According to DFT (LDA), Cu3Te2 (space group P-3m1) has a volume of 19 Å³ per atom.
At the BEEF-vdW level, tetragonal tungsten ruthenium silicide (WRu₂Si) (space group P4/mmm) shows a density of states within about 0.2 eV of the Fermi level of 0.589 states/eV per atom and a mean Fermi velocity of 5.119 10⁵ m/s.
According to DFT-PBEsol, hexagonal tantalum molybdenum nitride (Ta₅MoN₆) (space group P6̄) has a lowest optical phonon at the zone centre (negative if imaginary) of 145.2 cm⁻¹, a resistivity from phonons at 300 K (in the basal plane) of 58.19 μΩ cm, a resistivity from phonons at 300 K (along c) of 61.35 μΩ cm, an electron-phonon coupling constant λ of 0.430 and an electrons' mean free path at 300 K of 4.402 nm.
When TaCr2 (P63/mmc) is measured, the volume is 14.11 Å³/atom (diffraction). According to HSE12s, tetragonal Ta-Cr compound TaCr₂ (space group I4₁/amd) has a volume of 13 Å³ per atom.